Simulation summary

[GGA-PBE] GaAlN2 (P3m1), +2.25% biaxial strain in the (0001) plane: atomic volume = 11.6 Å³ per atom
[r²SCAN] PdPtGeSi (Pmc21, #26), ε_[001] = +1.6%, uniaxial: atomic volume = 15.7 Å³ per atom
[MACE-MPA-0 (machine-learned potential)] Fe3MnLa4Si4 (P-4m2, #115), (110)-plane biaxial strain: +1.5%: atomic volume = 20.3 Å³ per atom
[PBE+U] Mn3YCa2O7 (Pmmm, #47): atomic volume = 13.4 Å³ per atom
[GFN1-xTB (tight binding)] 3C-silicon carbide, (111)-plane biaxial strain: +3%: atomic volume = 11.8 Å³ per atom; vs expt.: unstrained SiC (F-43m): volume 10.35 Å³/atom (diffraction)
[GGA-PBE] cubic zirconia: atomic volume = 11.2 Å³ per atom; vs expt.: volume 11.34 Å³/atom (diffraction)
[PET-MAD-S 1.6 (machine-learned potential)] Sr2NaSiCl (P4mm, #99): atomic volume = 42.3 Å³ per atom
[PET-MAD-S 1.6 (machine-learned potential)] B4As3Sb (Cm, #8), (001)-plane biaxial strain: -2%: atomic volume = 14.3 Å³ per atom
[r²SCAN] Nb2ZrN3 (C2/m, #12): atomic volume = 11.3 Å³ per atom
[MS2] InPb (R-3m, #166): atomic volume = 27.7 Å³ per atom
[SCAN] BeS2 (Cccm, #66): atomic volume = 20.8 Å³ per atom
[GGA-PBE] NaCl-type gallium nitride: atomic volume = 9.8 Å³ per atom; vs expt.: GaN (P63mc): volume 11.52 Å³/atom (diffraction)
[DFT-LDA] β-SnSe (Cmcm), -1.5% biaxial strain in the (010) plane: atomic volume = 24.6 Å³ per atom; vs expt.: unstrained SnSe (Fm-3m): volume 27.27 Å³/atom (diffraction)
[r²SCAN] NbWMo (P3m1), at 4 GPa: atomic volume = 16.2 Å³ per atom
[rigid-ion Morse (force field)] Sn4ZnMgO10 (Amm2, #38), (001)-plane biaxial strain: +1%: atomic volume = 13.1 Å³ per atom
[EAM (force field)] A15 Ta3Au (Pm-3n), -1.5% biaxial strain in the (110) plane: atomic volume = 18.7 Å³ per atom; vs expt.: unstrained Ta3Au (Pm-3n): volume 17.78 Å³/atom (diffraction)